Computed values

At the PBE level, Mg2TiGeO6 (space group R3) (constrained to the Mg2SnGeO6 lattice) shows a m_e* of 1.24 m0.

According to PBEsol, TaNbO5 (space group Pmm2) (+2% isotropic strain within the (001) plane) has a m_e* of 0.53 m0.

According to PBEsol, K2Zn6O7 (space group P42/mnm) (-0.8% isotropic strain within the (001) plane) has a m_e* of 0.23 m0.

At the RPBE level, zincblende Si0.5Ge0.5 shows a m_e* of 0.28 m0.

At the LDA level, GaAl2N3 (space group C222) (at 2.5 GPa) shows a m_e* of 0.37 m0.

At the PBEsol level, rhombohedral LAO (space group R-3c) shows a m_e* of 0.79 m0.

At the revPBE level, SbTaO4 (space group Cmmm) shows a m_e* of 0.42 m0.

According to PBE, Sr2HfTiO6 (space group Amm2) has a m_e* of 1.92 m0.

At the PBEsol level, InScZnO4 (space group R3m) (uniaxially strained by -1.5% along [1-100]) shows a m_e* of 0.26 m0.

At the PBEsol level, InGaO3 (space group Cm) (+2% uniaxial deformation along [010], cell otherwise fixed) shows a m_e* of 0.17 m0.

According to PBEsol, YScIn4N6 (space group Cm) has a m_e* of 0.33 m0.

According to PBE, ordered AlAs0.5P0.5 (space group P21/m) (remark: doubtful) has a m_e* of 0.20 m0.

According to PBEsol, TiSiO4 (titanium orthosilicate) (space group P2) (remark: doubtful) has a m_e* of 5.23 m0.

According to PBEsol, Al2O3 (aluminum oxide) (space group R-3) has a m_e* of 0.38 m0.

According to LDA, B5P3Sb2 (space group R3m) has a m_e* of 0.31 m0.

According to PBE, Sr3Hf2SnO9 (space group P4/mmm) (+1.8% [110]/[001] shear strain) has a m_e* of 0.42 m0.

At the PBEsol level, melilite-type Sr2MgGe2O7 (uniaxially strained by -0.5% along [001]) shows a m_e* of 0.40 m0.

According to PBEsol, ordered In0.5Ga0.5P (space group Cm) (at 1.5 GPa) has a m_e* of 0.09 m0. When In0.5Ga0.5P (alloy, F-43m) is measured, the electron mass is 0.092 m_e (film, optically detected cyclotron resonance).

According to rev-vdW-DF2, BePbF4 (space group Pnma) (at 1 GPa) has a m_e* of 0.78 m0.

At the revTPSS level, BaSrZr2O6 (space group Pmm2) shows a m_e* of 0.57 m0.

According to revPBE, YScGaN3 (space group P3m1) (uniaxially strained by +1% along [11-20]) (remark: doubtful) has a m_e* of 0.35 m0.

According to PBEsol, CaSeO4 (space group F-43m) has a m_e* of 0.42 m0.

According to PBE, LiBiGe2O6 (space group P4/mmm) has a m_e* of 0.21 m0.

According to mBJ, Na2CO3 (space group P63/mmc) has a m_e* of 2.57 m0.

At the r2SCAN+D3(BJ) level, Na3V6N11 (space group P4bm) (+2.4% isotropic strain within the (100) plane) shows a m_e* of 1.73 m0.

At the LDA level, K5AgTe3 (space group P-62m) shows a m_e* of 0.23 m0.

According to r2SCAN, KYSn2O6 (space group Amm2) has a m_e* of 0.25 m0.

According to PBEsol, AlGe2TaO6 (space group Fm-3m) (at 5 GPa) has a m_e* of 0.27 m0.

According to r2SCAN, CdZnSi2O6 (space group R3) (biaxially strained by +4.5% in the (0001) plane, cell otherwise fixed) has a m_e* of 0.30 m0.

At the AM05 level, alpha-lithium nitride (-0.5% isotropic strain within the (0001) plane) shows a m_e* of 0.28 m0.

At the PBE level, ZrWO5 (space group Pmm2) (at 5 GPa) shows a m_e* of 0.65 m0.

According to PBE, TaSbO5 (space group I4mm) has a m_e* of 0.98 m0.